{"compound": "hexagonal-diamond Ge (10-11) surface", "system": "terminated by half a plane of Ge, with Ge beneath", "method": "r2SCAN", "work function [eV]": 4.5, "experimental value": "Ge (diamond, Fd-3m): work function = 5 eV"}
{"compound": "SrMg2P2 (10-12) surface", "space_group": "P-3m1, trigonal", "system": "terminated by half a plane of Sr, with Mg beneath, from the bulk band edges", "method": "HSE06", "electron affinity [eV]": 1.6}
{"compound": "Ag2GaAlO4", "space_group": "P-3m1, trigonal", "system": "Al monovacancy (V_Al)", "method": "r2SCAN with HSE06 band edges", "unpaired electrons (charge -2)": 1, "unpaired electrons (charge -3)": 0.00}
{"compound": "palmierite-type Ba3Nb2O8", "method": "r2SCAN", "volume [Å³/atom]": 17, "experimental value": "volume = 17.29 Å³/atom (diffraction)"}
{"compound": "InVO4-III", "system": "Ni atom occupying an In lattice site (Ni_In), under the most favorable growth conditions for the defect", "method": "r2SCAN with HSE06 band edges", "formation energy with Fermi level at valence band top (charge +1) [eV]": 0.16, "formation energy with Fermi level at valence band top (charge 0) [eV]": 1.40, "formation energy with Fermi level at valence band top (charge -1) [eV]": 3.21}
{"compound": "MnCl2·H2O", "space_group": "Pnma, orthorhombic", "system": "neutral Mn monovacancy (V_Mn), Mn-rich", "method": "r2SCAN+U+rVV10", "formation energy [eV]": 5.5}
{"compound": "La2O3", "system": "migration of the O vacancy, hexagonal, q=+2", "method": "RPA+ on r2SCAN's orbitals", "remark": "not checked against measurements", "migration barrier (one hop, over the second shortest distance, 3.14 Å) [eV]": 0.57}
{"compound": "Heusler ScPd2Ga (110) surface", "system": "ScPd2Ga-terminated, with ScPd2Ga beneath", "method": "r2SCAN", "surface energy [J/m2]": 1.3}
{"compound": "CaGa4 (001) surface", "space_group": "I4/mmm, tetragonal", "system": "Ca-terminated, with Ga beneath and, on the other side, Ga-terminated, with 2 Ga beneath", "method": "r2SCAN", "mean surface energy [J/m²]": 0.95, "mean tensile surface stress averaged over directions [N/m]": -0.3}
{"compound": "hexagonal WC", "space_group": "P-6m2, hexagonal", "system": "single chromium impurity atom", "method": "r2SCAN", "remark": "it replaces W; with a chemical potential of -0.35 eV for the replaced atom", "heat of solution from its element [eV]": 0.67}
{"compound": "Sb2TeSe2", "space_group": "R-3m", "system": "Se vacancy, in the growth that favours it most", "method": "r2SCAN+rVV10 with HSE06 band edges", "remark": "further charges may be stable", "formation energy with Fermi level at valence band top (charge +2) [eV]": 0.12, "formation energy with Fermi level at valence band top (charge 0) [eV]": 0.97}
{"compound": "Cu2HgSiTe2Se2", "space_group": "C2, monoclinic", "system": "Mg atom occupying a Cu lattice site (Mg_Cu), under the most favorable growth conditions for the defect", "method": "r2SCAN+rVV10 with HSE06 band edges", "formation energy with Fermi level in mid gap [eV]": 0.90}
{"compound": "RuAsSe", "space_group": "P21", "system": "O on Se's site, site 2a at 0.16 0.37 0.57, in the growth that favours it most", "method": "r2SCAN with HSE06 band edges", "formation energy with Fermi level at valence band top (charge +2) [eV]": 1.84, "formation energy with Fermi level at valence band top (charge +1) [eV]": 1.54, "formation energy with Fermi level at valence band top (charge 0) [eV]": 1.48, "formation energy with Fermi level at valence band top (charge -1) [eV]": 2.76, "formation energy with Fermi level at valence band top (charge -2) [eV]": 4.13}
{"compound": "Sr3Al2O6", "space_group": "I4/mmm", "system": "(101) surface, ending in AlO over O, from the bulk band edges", "method": "r2SCAN", "ionization potential [eV]": 4.3}
{"compound": "AlAs", "method": "r2SCAN", "volume [Å³/atom]": 23, "experimental value": "volume = 22.67 Å³/atom (diffraction)"}
{"compound": "Zn3TeSe2", "space_group": "Cc, monoclinic", "system": "antisite Se on the Zn sublattice (Se_Zn), 4a position with (x, y, z) = (0.03, 0.41, 0.02)", "method": "r2SCAN+rVV10 with HSE06 band edges", "unpaired electrons (charge +2)": 0.00, "unpaired electrons (charge +1)": 1, "unpaired electrons (charge 0)": 0.00, "unpaired electrons (charge -1)": 1, "unpaired electrons (charge -2)": 0.00}